Calculated properties

## NaLaZrTiO6 (space group P2/m, #10)
MACE-MPA-0 (machine-learned potential) results
average volume per atom: 12.9 Å3/atom

## HfZr4CN4 (space group R-3m, #166)
MACE-MPA-0 (machine-learned potential) results
heat of formation: -1.61 eV/atom

## MgCdSTe (space group P3m1)
DFT (PBE) results
average volume per atom: 29.6 Å3/atom

## V2AlO4 (space group Fd-3m), +2.25% shear strain between [110] and [001]
MACE-MPA-0 (machine-learned potential) results
E_strain: -0.197 meV/atom
τ_shear: 0.633 GPa

## manganese phosphorus trisulfide (space group C2/m, #12), strained +5.4% in shear between [010] and [100]
DFT-LDA results
largest atomic spin magnetic moment: 3.984 μB
lab value: unstrained MnPS3 (C2/m): ordered moment = 4.43 μB (for Mn, by neutron diffraction)

## W2SiN (space group P4/mmm, #123)
PET-OMat-S (machine-learned potential) results
average volume per atom: 13.2 Å3/atom

## WTi3CN3 (space group P3m1, #156), +1.5% uniaxial strain parallel to [11-20]
WC results
DOS near E_F (about ±0.2 eV): 0.677 states/eV per atom

## IrAl3 (space group C2/m, #12)
DFT (PBEsol) results
average volume per atom: 14.5 Å3/atom

## WMoSe4, sheet, +1% biaxial strain in its plane
GLLB-SC results
electron effective mass: 0.41 m₀

## Hf2NbN3 (space group P-3m1, #164)
DFT (PBE) results
DOS near E_F (about ±0.2 eV): 0.324 states/eV per atom
unscreened plasma energy averaged over polarisation directions: 7.985 eV
ħω_p,ab: 8.438 eV
bare c-axis plasma frequency ω_p,c: 6.992 eV
bulk resistivity × MFP, directional mean: 7.163 10⁻¹⁶ Ω m²
ρλ perpendicular to the c-axis: 6.307 10⁻¹⁶ Ω m²

## YHf2Zr (space group Pmm2), +1.2% uniaxial strain along [001]
DFT (PBE) results
DOS near E_F (about ±0.2 eV): 0.861 states/eV per atom
⟨v_F⟩: 2.760 10⁵ m/s
E_strain: 1.388 meV/atom
uniaxial tensile stress (negative in compression): 1.357 GPa

## half-Heusler HfPtGe
PW91 results
average volume per atom: 19.7 Å3/atom

## TiVSi4 (space group Amm2, #38), +2.4% biaxial strain parallel to (010), zero out-of-plane strain
DFT (r2SCAN) results
DOS near E_F (about ±0.2 eV): 0.452 states/eV per atom

## MnTiCl6, sheet, +2.4% biaxial strain in its plane
CHGNet 0.3.0 (machine-learned potential) results
E_strain: 3.871 meV/atom
average in-plane stress (tensile positive): 0.472 N/m

## Fe2Co3Pt (space group Cmmm, #65), under biaxial strain of -2% in the (001) plane
DFT (PBE) results
maximum distance from Co to its first-shell neighbors: 2.961 Å
ε_zz (z normal to the (001) plane): 3.824 %

## HfPtSi (space group Pnma, #62), under biaxial strain of +1.5% in the (001) plane
DFT (PBEsol) results
remark: without LO-TO splitting
top zone-centre optical mode: 388 cm^-1

## delta-hafnium nitride
PW91 results
remark: without LO-TO splitting
top zone-centre optical mode: 485 cm^-1

## ZnGeO2 (space group Cmc21, #36), in the unit cell of SnGeO2
rev-vdW-DF2 results
computed minimum direct band gap: 1.673 eV

## ordered GaTe0.25Se0.75 (space group P3m1, #156)
PBE+D3(BJ) results
computed minimum direct band gap: 0.460 eV

## LuCuSn (space group P63mc, #186), under biaxial strain of +1.6% in the (10-10) plane
SCAN results
DOS near E_F (about ±0.2 eV): 0.136 states/eV per atom

## zirconium disulfide, ultrathin sheet
rev-vdW-DF2 results
average two-dimensional elastic modulus E_2D: 78.43 N/m

## Ti2W2NiCu3 (space group I4mm, #107)
MACE-MPA-0 (machine-learned potential) results
remark: without LO-TO splitting
top zone-centre optical mode: 245 cm^-1

## gallium antimonide, under biaxial strain of +1% in the (001) plane
PET-MAD-S 1.6+D3(BJ) (machine-learned potential) results
E_strain: 1.390 meV/atom
mean biaxial stress (tension positive): 0.761 GPa

## Hf4CP4 (space group I4/mmm, #139), -3.6% biaxial strain parallel to (001), zero out-of-plane strain
PET-OMat-S (machine-learned potential) results
E_strain: 50.14 meV/atom
mean biaxial stress (tension positive): -10.20 GPa